trigonal copper chromium telluride CuCrTe2 [P-3m1]; PBEsol; DOS within ~0.2 eV of E_F: 0.319 states/eV per atom; Fermi-surface average of v_F: 4.216 10⁵ m/s; DOS spin polarization near E_F: 61.69 %; highest spin magnetic moment among all atomic sites: 3.060 μB
monoclinic Si2GeO6 [C2], (001) plane strained biaxially by +3.6%, remaining dimensions unchanged; PBEsol; calculated E_g: 4.38 eV
tetragonal rubidium calcium indium phosphide RbCaInP2 [P-4m2]; PBEsol+D3(BJ) (remark: doubtful); orientationally averaged effective hole mass (harmonic average): 3.442 m_e
rhombohedral titanium aluminum nitride TiAlN2 [R3m]; PET-MAD-S 1.6 (machine-learned potential); bulk modulus B_0: 195 GPa
cobalt dichloride, freestanding sheet; HSE06; highest spin magnetic moment among all atomic sites: 2.682 μB
hexagonal yttrium(III) chloride [P63/m], uniaxial [0001] strain of -2.4%; HSE06@PBE; calculated lowest direct band-gap energy E_dir: 5.314 eV
orthorhombic calcium tin antimonide Ca2SnSb [Amm2]; LDA; DOS within ~0.2 eV of E_F: 0.550 states/eV per atom; Fermi-surface average of v_F: 4.859 10⁵ m/s
tetragonal Co2OS [P-4m2], spin-restricted; PBE; DOS within ~0.4 eV of E_F: 1.248 states/eV per atom; energy difference ΔE relative to the calculation started from ferromagnetic (FM) order: 21.76 meV per Co atom
orthorhombic cobalt gallium germanide Co4GaGe3 [Pmc21], P = 6 GPa; LDA; DOS within ~0.4 eV of E_F: 0.788 states/eV per atom
CaF2-type cobalt disilicide, (001) plane strained biaxially by +1.5%, remaining dimensions unchanged; r²SCAN; DOS within ~0.2 eV of E_F: 0.343 states/eV per atom; Fermi-surface average of v_F: 7.581 10⁵ m/s
cubic gallium(III) arsenide; PBE; cell volume per atom: 24.0 Å^3/atom [measured: volume 22.59 Å³/atom (diffraction)]
chalcopyrite magnesium silicon phosphide [I-42d], uniaxial [001] strain of -0.8%; SCAN; orientationally averaged effective hole mass (harmonic average): 0.366 m_e; ΔE vs. the undeformed cell: 0.175 meV/atom; uniaxial stress (tension positive): -0.330 GPa
trigonal ordered In0.5Ga0.5N [P3m1]; PBE; cell volume per atom: 14.0 Å^3/atom
monoclinic Al2SbBr [Cm], in the Ga2SbBr lattice; HSE06@PBE; calculated lowest direct band-gap energy E_dir: 0.700 eV
orthorhombic lanthanum yttrium aluminum oxide LaYAl2O6 [Imm2]; PBEsol; formation enthalpy: -3.39 eV per atom
tetragonal ordered Sr0.5Ca0.5CoO2 [I4/mmm], ε_biax = +1.5% in the (110) plane; MACE-MPA-0 (machine-learned potential); ΔE vs. the undeformed cell: 2.233 meV/atom; average of the two in-plane principal stresses (tension taken as positive): 1.739 GPa
orthorhombic indium copper oxide InCuO [Cmme], P = 10 GPa; PBEsol; cell volume per atom: 13.8 Å^3/atom
monoclinic ordered Sn0.4Ge0.6Se [C2/m], ε_biax = -2% in the (001) plane; PBEsol; cell volume per atom: 22.7 Å^3/atom
cubic sodium lead iodide NaPbI3 [Pm-3m]; PBEsol; mass density: 4.257 g/cm^3; average nearest-neighbor distance ⟨d_NN⟩: 3.357 Å; a-axis lattice constant: 6.200 Å; ⟨d_NN⟩ (Na site, 12-fold coordination): 4.384 Å
trigonal gallium yttrium nitride GaY2N3 [P3m1]; PBEsol; static dielectric constant κ: 14.0
tetragonal CrNbS2O10 [P4]; SevenNet-0 (machine-learned potential); bulk modulus B_0: 40 GPa
HfTiO4 [Pc], -1% biaxial strain in the (001) plane; PBE; a-axis lattice constant: 4.927 Å; b-axis length: 4.935 Å; unit-cell parameter c: 5.414 Å; mass density: 7.367 g/cm^3; average nearest-neighbor distance ⟨d_NN⟩: 1.915 Å; shortest O nearest-neighbour distance: 1.840 Å [measured: unstrained HfTiO4 (Pbcn): density 7.21 g/cm³]
tetragonal InBSb2 [P-4m2], uniaxial [001] strain of +3%; SCAN (remark: doubtful); DOS within ~0.2 eV of E_F: 0.131 states/eV per atom
NiCu3 [Pmmm]; LDA; Fermi-surface average of v_F: 5.013 10⁵ m/s
TaSbS5 [Amm2]; SevenNet-0 (machine-learned potential) (remark: doubtful: it relaxed to a cell whose proportions differ from the given one's by over 8%); min. optical phonon freq. at Γ (imag. as negative): -98.55 cm⁻¹
rhombohedral cadmium(II) chloride [R-3m], ε_biax = +0.75% in the (0001) plane; r²SCAN+D3(BJ); ΔE vs. the undeformed cell: 0.380 meV/atom; average of the two in-plane principal stresses (tension taken as positive): 0.515 GPa
Fe4Zr4Ge7 [Fmmm]; PBE; cell volume per atom: 15.6 Å^3/atom
tetragonal Zr2HfCN2 [I4/mmm]; PBEsol; formation enthalpy: -1.68 eV per atom
tetragonal barium aluminum niobium oxide Ba3AlNbO7 [I4mm], in the Sr3AlNbO7 lattice; PBEsol; average nearest-neighbor distance ⟨d_NN⟩: 2.081 Å; mean radius of the first coordination shell around the barium site: 2.677 Å
tetragonal ordered K0.5Na1.5Ga3 [I4mm], (001) plane strained biaxially by +3%, remaining dimensions unchanged; LDA; average nearest-neighbor distance ⟨d_NN⟩: 2.778 Å; shortest Ga nearest-neighbour distance: 2.465 Å; maximum distance from Ga to its first-shell neighbors: 3.324 Å
hexagonal ordered Si0.5Ge0.5 [P63/mmc]; LDA; cell volume per atom: 17.2 Å^3/atom
HfZr3O8 [Immm]; SevenNet-l3i5 (machine-learned potential); min. optical phonon freq. at Γ (imag. as negative): 84.54 cm⁻¹